Calculated properties

a-In-Ga-O (cation ratio In:Ga = 3:1), O atom (neighbours Ga at 1.90 Å (which has 5 O), In at 2.10 Å (5 O), In at 2.20 Å (6 O), In at 2.32 Å (6 O)), melt-quench model no. 3, without defects / DFT (r2SCAN) (remark: not checked against measurements; a learned potential made the glass) / initial-state O 1s core-level shift (CLS) from the mean O binding energy in the defect-free film: 0.22 eV
aqueous cleavage of the Si-F bond of Si(OH)3-F by water (helped by F⁻), 3 extra explicit H2O, [etchant] = 1 M, associative pathway / LC-ωPBE-D3(BJ)/SMD//B3LYP-D4 (remark: this method missed its lab check) / ΔG‡ at 25 °C (maximum rise in G from the reactants or any prior minimum): 56.8 kJ mol⁻¹ / log₁₀(k_TST/s⁻¹) per bond (25 °C, [etchant] = 1 M): 2.8
a-ZrO₂, reaction Zr-O + NH3 → Zr-NH2 + H-O of one molecule with one Zr-O bond, at one 2.18 Å bond picked for a low product, with the attacked Zr bonded to 6 O, and the leaving O to 4 Zr at angles of 100°, 103° and 106° to the bond / r²SCAN+rVV10 (remark: a learned potential made the glass; the attacked bond doesn't fully break) / computed HOMO–LUMO gap of the transition-state cell at Γ: 4.14 eV / computed Γ-point electronic gap of the cell in the reaction's final state: 3.81 eV
polar orthorhombic (Pca21) ZrO₂ with Mg on 3.12% of the cation sites and compensating vacancies on 1.56% of the O sites, lattice-matched to the polar phase's (111) plane under -3% biaxial strain, own minimum-energy orientation, cation disorder from a single Zr₃₁MgO₆₃ SQS / r²SCAN+rVV10 (remark: not checked against measurements) / shortest cell edge in the pseudocubic setting: 5.027 Å / intermediate pseudocubic lattice constant: 5.038 Å / longest edge of the pseudocubic cell: 5.195 Å
H-covered Si(001)-2×1, reaction Ge2H6(g) + H* → GeH3* + GeH4(g) (exchange with a surface group; the molecule's Ge atom gives one of its own H atoms to the leaving group, and takes the surface's) at a surface Si atom, 2.36 nm² supercell / transition-state theory on r²SCAN+rVV10 (remark: not checked against measurements; a lower path may exist) / log10 of the rate constant in s⁻¹ from the adsorbed state at 800 °C: 5.2
clean (110) surface of tungsten, reaction SiMe2(NMe2)2 → C6H17N2Si* + H* (by C-H scission; SiMe2(NMe2)2 = bis(dimethylamino)dimethylsilane), surface cell area 1.13 nm² / optB88-vdW//r²SCAN+rVV10 (remark: r2SCAN+rVV10 missed its lab check on barriers) / barrier height measured from the adsorbed state: 0.34 eV / E_TS − E(separated reactants): -1.27 eV
the aqueous half-reaction [MoOF2(OH)(H2O)2] + e⁻ ⇌ [MoF2(OH)3(H2O)]⁻ / LC-ωPBE-D3(BJ)/SMD//B3LYP-D4 with no outer waters and a literature proton hydration energy (remark: the same calculation in ωB97M-V/SMD missed its lab check; the method's mean absolute error on like measurements is 0.44 V; a structure keeps a stray imaginary mode) / E° vs SHE: -0.46 V
gas-phase reaction CuCp(OH2) → CuCp + H2O / a collision-limit estimate on ωB97M-V//PBE0-D3(BJ) (remark: not checked against measurements) / log₁₀ of the upper-bound high-pressure-limit rate coefficient in s⁻¹ at 200 °C: 7.4 / log₁₀ of the upper-bound high-pressure-limit rate coefficient in s⁻¹ at 300 °C: 9.0 / log₁₀ of the upper-bound high-pressure-limit rate coefficient in s⁻¹ at 400 °C: 10.0
gas-phase ligand-exchange reaction Si(OCH₃)₄ + Al(CH₃)₃ → Si(CH₃)(OCH₃)₃ + Al(CH₃O)(CH₃)₂ / ωB97X-D3(BJ) / entropy change from separated reactants to the transition state on the singlet potential energy surface at 298 K and 1 bar: -223.2 J/(mol K) / ZPE correction to the singlet barrier height measured from the isolated reactants: 12.4 kJ mol⁻¹
monoclinic HfO2(010) between TiN(001) electrodes with 3.7 more O per nm², interstitial O (1.7 Å into the monoclinic HfO2(010) from the electrode's outer plane; nearest its centre are O at 0.0 Å, Ti at 1.9 Å and Hf at 2.0 Å) in a stack / PBEsol on r²SCAN geometries (remark: atoms' shifts narrowly missed their lab check; one small model of the interface; includes a wider rearrangement of the stack) / Hf 4f ΔBE due to the defect (initial state, single atom, r = 3.6 Å from the defect centre): -0.03 eV / N 1s ΔBE due to the defect (initial state, single atom, r = 3.6 Å from the defect centre): -0.05 eV
calcium fluoride [Fm3̄m], Hf_Ca center, each chemical potential set to the energy per atom of the pure element / hybrid DFT (HSE06) (remark: a hybrid suits this metal reservoir poorly; not checked against measurements) / defect formation energy of the -2 charge state for E_F at the valence band edge: 22.96 eV
rutile tin dioxide [P4₂/mnm], vanadium on the Sn site, growth conditions chosen to minimise the dopant's formation energy, chemical potentials of -4.04 eV (V) and -1.75 eV (Sn) referenced to the elements / r²SCAN with HSE06 band edges (remark: not checked against measurements) / defect formation energy of the +1 charge state for E_F at the valence band edge: -1.30 eV / defect formation energy of the 0 charge state for E_F at the valence band edge: 0.37 eV / defect formation energy of the -1 charge state for E_F at the valence band edge: 3.60 eV / defect formation energy at mid-gap: 0.12 eV
amorphous In-Ga-Zn-O (In:Ga:Zn = 3:1:1), In atom (bonded to 4 O and 1 H; to 5 O without the defect; 1.91 Å from the defect) at an O vacancy holding one H (charge +1; as H on metal; the missing O was bonded to 1 In and 3 Zn; nearest metals In at 2.0 Å, Zn at 2.1 Å, Zn at 2.2 Å, Zn at 2.7 Å and Zn at 3.2 Å) / LAK on r²SCAN geometries (remark: such values missed their lab check, which had only other elements; a learned potential made the glass) / ¹¹⁵In quadrupole coupling C_Q (eQV_zz/h): 82 MHz
Ca-doped m-ZrO₂ (P21/c), 3.12 cat% Ca, with 1.56% compensating O vacancies, unstressed, disorder represented by a single Zr₃₁CaO₆₃ quasirandom cell / r²SCAN+rVV10 / monoclinic angle β: 99.3 deg / volume per cation site: 35.24 Å^3
the gas-phase abstraction Ru(cymene)(chd) + H → Ru(cyclo[C(CH(CH3)2)CHCHC(CH2)CHCH])(chd) + H2, chd: 1,3-cyclohexadiene, cymene: p-cymene / transition-state theory with Eckart tunneling on PW6B95-D3(BJ)//ωB97X-D3(BJ) (remark: not checked against measurements) / base-10 logarithm of the limiting high-pressure rate constant k_∞ in cm³ molecule⁻¹ s⁻¹ at 100 °C: -12.8 / base-10 logarithm of the limiting high-pressure rate constant k_∞ in cm³ molecule⁻¹ s⁻¹ at 200 °C: -12.5 / base-10 logarithm of the limiting high-pressure rate constant k_∞ in cm³ molecule⁻¹ s⁻¹ at 300 °C: -12.2 / base-10 logarithm of the limiting high-pressure rate constant k_∞ in cm³ molecule⁻¹ s⁻¹ at 400 °C: -12.0
scandium trialuminide [Pm3̄m], Sc on Al's site paired with interstitial Al, lowest-energy structure identified / r²SCAN + dilute-defect thermodynamics with r²SCAN vibrations (remark: not checked against measurements) / log10 of the equilibrium defect concentration per lattice site at 400 °C in the stoichiometric crystal: -28.0 / lg c_d at thermal equilibrium, 400 °C, +0.2 at.% Al off stoichiometry, c_d per lattice site: -35.2 / lg c_d at thermal equilibrium, 400 °C, +0.2 at.% Sc off stoichiometry, c_d per lattice site: -21.2
gas-phase ion-pair formation e⁻ + Rh(allyl)(CO)2 → Rh(CO)2⁻ + allyl⁺ + e⁻ / B2GP-PLYP-D3(BJ)//ωB97X-D3(BJ) (remark: not checked against measurements) / reaction threshold energy from thermochemistry at 0 K: 8.95 eV
gas-phase reaction AlHI2 → AlI + HI / PBE0-D3(BJ) / ν‡ (magnitude of the imaginary frequency): 712 cm^-1 / Al-H bond length in the transition state (breaking bond): 1.686 Å / Al-I bond length in the transition state (breaking bond): 2.955 Å / I-H bond length in the transition state (forming bond): 2.01 Å
Cu(111)/Si-terminated 3C-SiC(111) coincidence interface containing H, 0.72 nm² of interface per solute atom, surface cell ratio 13:9, relative rotation 13.9°, residual SiC strain -1.4% / -1.4% / DFT (r2SCAN) (remark: this method missed its lab check; an idealized interface, with no sites tried inside the SiC; the conductor would break within itself first; includes a transfer of charge that parted faces wouldn't have) / Rice-Wang ΔW_sep per solute, solute retained on the cleaved SiC surface (< 0 embrittling): -1.82 eV / change in work of separation per unit area, solute on the SiC fracture surface: -0.41 J m⁻²
gas-phase reaction Ru(C2H5)Cp(CO)2 + Si(OH)(OSiH3)3 → RuCp(OH)(CO)2 + Si(OSiH3)3(CH2CH3), second reactant: a molecular model of a lone silanol; surface modeled: silica / ωB97X-D3(BJ) / entropy change from separated reactants to the transition state on the singlet potential energy surface at 298 K and 1 bar: -246.1 J/(mol K) / ZPE correction to the singlet barrier height measured from the isolated reactants: 2.9 kJ mol⁻¹
gaseous ZrH2Cl⁻, triplet, anion of: chlorodihydridozirconium / ωB97X-D3(BJ) (remark: a ground state's spin is unsure) / ZPE correction: 0.240 eV
gaseous InMe(NMe2)2 / PBE0-D3(BJ) / permanent dipole moment: 0.68 D / orbital energy of the HOMO: -5.48 eV / computed HOMO–LUMO gap: 4.92 eV / zero-point energy (ZPE): 519.0 kJ mol⁻¹ / standard-state entropy at 298 K: 492 J/(mol K) / harmonic vibrational frequency of the most intense IR band: 2949 cm^-1
zinc blende Si₀.₅Ge₀.₅ [F4̄3m], Siᵢ center, an ordered alloy, charge +2, Td symmetry, local vibrational mode: the 2nd highest of 2 found about its light atoms, mostly of atoms other than the defect's Si, 3-fold degenerate, in a phonon gap / DFT (r2SCAN) (remark: further local modes may be missing) / mode KE fraction on one Ge at 2.85 Å from defect Si (2nd highest of 4 values): 0.03 / mode KE fraction on one Ge at 2.85 Å from defect Si (3rd highest of 4 values): 0.02 / 4th largest fractional contribution to the mode kinetic energy among the 4 Ge neighbours 2.85 Å away from the Si of the defect: 0.02
isolated slab with 6 metal-atom layers built from bulk P21/c HfO₂ in the (1̄11) orientation, bare, doped with 1 N for O and 1 F for O per 44 Å² cell, dopants in the outermost cation layer / one-shot HSE06 on r²SCAN+rVV10 orbitals and geometries (remark: not checked against measurements) / solution energy (taking up HF and NH3 and giving off H2O): 0.850 eV per N
amorphous Al2O3 with 7.2 OH per nm², carrying the product of O-H* + Ru(tmm)(CO)3 → O-Ru(CO)3(tmm·H)*, reaction Ru(CO)3(tmm·H)* + H2 → Ru(CO)2(tmm·H)(H2)* + CO, 1.11 nm² cell / r²SCAN+rVV10 (remark: one patch of a glass that a learned potential made; the precursor's own reaction is doubtful; the slab has a lower form) / length of the Ru-H bond created by the reaction, measured in the product: 1.78 Å
hydrogenated a-SiCN containing 39 atom % H (Si₃₆N₂₂C₂₈H₅₄ supercell), reaction Si-H + NH3 → Si-NH2 + H2 of one molecule with one Si-H bond, cleavage of one typical 1.49 Å bond between the attacked Si (bonded to 2 H, 2 C) and H (bonded to 1 Si) / r²SCAN+rVV10 (remark: barely checked against measurements; the glass is a bond-switching model; probably about 0.2 eV too low, to judge by coupled cluster on molecules; includes a lasting rearrangement of the glass) / TS energy (relative to the isolated molecule and bare glass): 1.76 eV
molybdenum [Im3̄m], (110) facet, without surface reconstruction / r²SCAN+rVV10 on rescaled PBEsol geometries (remark: not checked against measurements) / electron work function: 4.7 eV; vs expt.: work function 4.95 eV ((110) face)
gas-phase reaction Hf(CH3)2Cp2 + Si(NH2)4 → Hf(NHSi(NH2)3)(CH3)2Cp + CpH, second reactant: a molecular model of an amino group; surface modeled: silicon nitride / ωB97X-D3(BJ) / new H–C bond length in the second product: 1.11 Å / Mayer bond order of the new H-C bond in the second product: 0.92
a-Si₃N₄ with 4.3 NH₂/nm² and 4.3 NH/nm², reaction Mo(CO)6 → MoC6O6(NH2)* (in which the surface's Si-N bond parts, with what it took from the surface in brackets) at a full inhibitor layer of hexafluoroacetylacetone (enol) (bound by Hhfac + NH2* → C5HO2F6* + NH3; 1.7 per nm²), less one molecule per cell,, surface cell area 1.16 nm² / r²SCAN+rVV10 (remark: one patch of a glass that a learned potential made; the slab has a lower form) / partial charge of the reacting Si atom at the transition state from Bader analysis: 3.13 e / partial charge of the reacting N atom at the transition state from Bader analysis: -1.30 e / partial charge of the reacting C atom at the transition state from Bader analysis: 0.93 e / partial charge of the reacting O atom at the transition state from Bader analysis: -1.27 e
gaseous Re(OH)3⁺, quartet, cation of: trihydroxorhenium / B2GP-PLYP-D3(BJ)//ωB97X-D3(BJ) (remark: a ground state's spin is unsure) / ΔE_elec (doublet − quartet): 0.11 eV
clean Ge₀.₈₇₅Sn₀.₁₂₅(001)-(2×1) with a_in-plane = a_Ge (ε = −1.9%), reaction SiH2Cl2(g) → SiHCl2* + H* (dissociative adsorption) at the two atoms of one dimer (bare Ge and bare Ge), 2.56 nm² supercell / r²SCAN+rVV10 (remark: not checked against measurements; one random arrangement of the alloy) / adsorption energy before reaction, E(adsorbed) − E(separated): -0.41 eV / energy of the product relative to the separated reactants: -1.65 eV
hexagonal gallium nitride, Hᵢ-Li_Ga pair, μ_tot(q = +1) = 2 μB, μ_tot(q = 0) = 1 μB / DD-r²SCAN + one-dimensional multiphonon theory with HSE06 coupling (remark: the carrier changes its orbital on the way; from an extrapolated curve; such values missed their lab check badly, and real capture can be far faster) / σ_p(T = 300 K) for direct multiphonon capture of a hole at a defect of charge 0: 9.6e-15 cm²